Calculated properties

| Formula | Space group | Case | measured | Theory | Remark | Result |
|---|---|---|---|---|---|---|
| indium gallium phosphide (InGa₆P₇) | R3m, no. 160 | P = 4 GPa | - | DFT (r2SCAN) | - | softest optical mode frequency at q = 0 (negative if unstable) 41.04 cm^-1; average high-frequency dielectric constant 9.250; n_avg (long-wavelength limit, mean over directions) 3.041 |
| ordered Ba₂Si₀.₇₅Ge₀.₂₅O₄ | Pm, no. 6 | - | - | hybrid DFT (HSE06) | - | mean separation ⟨d⟩ between silicon and its 4 closest neighbors 1.637 Å; mean separation ⟨d⟩ between germanium and its 4 closest neighbors 1.750 Å |
| titanium iridium silicide (TiIrSi) | P6̄2m, no. 189 | - | - | DFT (r2SCAN) | - | density 10.29 g cm⁻³; mean nearest-neighbor separation 2.490 Å; cell length a 6.274 Å; length of lattice vector c 3.810 Å; avg. NN distance at the Ir site (12 neighbors) 2.733 Å |
| magnesium gadolinium platinum germanide (MgGdPtGe₂) | I4̄m2, no. 119 | - | - | MS-PBEl | - | average volume per atom 18.8 Å^3/atom |
| Cd₄PbS₄Se | R3m, no. 160 | - | - | SG4 | - | average volume per atom 27.2 Å^3/atom |
| BiAsO₄ | I4₁/a, no. 88 | ε_biax = -1.5% in the (110) plane, all other strains zero | - | hybrid DFT (HSE06) | - | computed direct band gap 4.608 eV |
| calcium titanium nitride (CaTi₂N₃) | Immm, no. 71 | - | - | DFT (r2SCAN) | - | average volume per atom 11.9 Å^3/atom |
| In₄Al₂NSb₃As₂ | Pm, no. 6 | - | - | PET-OMat-S (machine-learned potential) | - | average volume per atom 27.9 Å^3/atom |
| cubic WC | - | - | - | SCAN | doubtful | mean Fermi speed 7.820 10⁵ m/s |
| rubidium indium hydride (Rb₂InH₅) | I4mm, no. 107 | - | - | RPA@r²SCAN | doubtful: it includes the strain energy of another functional's geometry | E_form -0.08 eV/atom |
| manganese cobalt germanide (MnCo₂Ge) | Fm3̄m, no. 225 | P = 7.5 GPa | MnCo2Ge (Cu2MnAl type, Fm-3m) at ambient pressure: a = 5.745 Å | DFT (r2SCAN) | - | cell length a 5.623 Å; density 9.167 g cm⁻³; mean nearest-neighbor separation 2.435 Å; minimum distance from Ge to its nearest neighbors 2.435 Å; maximum first-shell Ge–neighbour separation r_max 2.435 Å; ΔV/V -3.220 % |
| TiGeO4 | I-4m2 | -3.6% biaxial strain in the (110) plane, other dimensions held | - | PBEsol+U | - | total energy per atom referenced to zero strain 40.71 meV per atom; average in-plane normal stress (+ tensile, − compressive) -17.10 GPa |
| lithium zinc gallium selenide (LiZn₂GaSe₄) | I4̄2m, no. 121 | - | - | PBEsol+D3(BJ) | - | E_form -0.73 eV/atom |
| CClF₃ | Cmc2₁, no. 36 | P = 2 GPa | - | HSE06+D3 | - | maximum first-shell F–neighbour separation r_max 1.333 Å; ΔV/V -15.90 % |
| Sc4BS3 | Cmmm | - | - | DFT-PBEsol | - | E_form -1.67 eV/atom |
| Sr3Al2As4 | C2/c | +0.75% biaxial strain in the (100) plane | - | PET-OMat-S (machine-learned potential) | - | average volume per atom 27.8 Å^3/atom |
| yavapaiite-type BaSnP₂O₈ | - | - | - | hybrid DFT (HSE06) | - | avg. NN distance at the Sn site (6 neighbors) 2.032 Å |
| tantalum titanium boride (TaTiB₄) | Pmma, no. 51 | 2:2 superlattice | - | DFT (r2SCAN) | - | average volume per atom 8.8 Å^3/atom |
| VTiSiC₃ | P3m1, no. 156 | P = 1.5 GPa | - | r²SCAN+D3(BJ)-ATM | - | computed energy gap 0.00 eV |
| intermetallic Zr₄CoPd | P4/mmm, no. 123 | - | - | rev-vdW-DF2 | - | computed energy gap 0.00 eV |
| ordered Li₀.₅Na₀.₅NbO₃ | Pmm2, no. 25 | - | - | DFT-PBEsol | - | GH 65.41 GPa; Young's modulus E in the Hill approximation 168.1 GPa; VRH Poisson's ratio 0.285; longitudinal wave speed cL in a polycrystal 7.230 km/s; transverse sound velocity vt of the polycrystalline aggregate 3.963 km/s |
| calcium aluminum sulfide (CaAl₂S₄) | Cccm, no. 66 | - | - | DFT (r2SCAN) | - | electron band mass 0.79 m0 |
| mercury telluride (HgTe) | P4₂/mnm, no. 136 | - | HgTe (F-43m): volume = 34.01 Å³/atom (diffraction) | DFT (LDA) | - | average volume per atom 35.2 Å^3/atom |
| Co4Mn3Fe | Im-3m | - | - | hybrid DFT (HSE06) | without LO-TO splitting | top zone-centre optical mode 273 cm^-1 |
| intermetallic Pt₅Ag | P4/mmm, no. 123 | - | - | MACE-MPA-0 (machine-learned potential) | - | E_form 0.01 eV/atom |
| HgO | Pm-3n | on the lattice of CdO | unstrained HgO (Pnma): band gap = 1.9 eV (powder) | DFT (r2SCAN) | - | computed energy gap 0.00 eV |
| platinum manganese selenide (PtMnSe₄) | P2/m, no. 10 | - | - | PBEsol+DMFT | not the ground state | largest persistent d-electron local moment in the paramagnet 3.501 Bohr magnetons; maximum short-time (τ = 0) d-shell moment 3.699 Bohr magnetons |
| Pd3InSnBi | R3 | on the lattice of Au3InSnBi | - | MACE-MPA-0 (machine-learned potential) | without LO-TO splitting | top zone-centre optical mode 112 cm^-1 |
| KVF2Cl2 | P4/mmm | - | - | PET-OMat-S (machine-learned potential) | - | bulk modulus K 44 GPa |
| YClIBr | C2 | - | - | HISS | doubtful: it includes the strain energy of another functional's geometry | enthalpy of mixing ΔH_mix from the C2/m end members YClBr₂ and YClI₂ 1.257 meV per atom |
| Lu2Mn3NiGe4 | C222 | - | - | DFT-PBEsol | - | E_form -0.50 eV/atom |
| lanthanum manganese cobalt phosphide (LaMnCoP₂) | I4̄m2, no. 119 | at the lattice parameters of SrMnCoP₂ | - | DFT-PBEsol | without LO-TO splitting | top zone-centre optical mode 429 cm^-1 |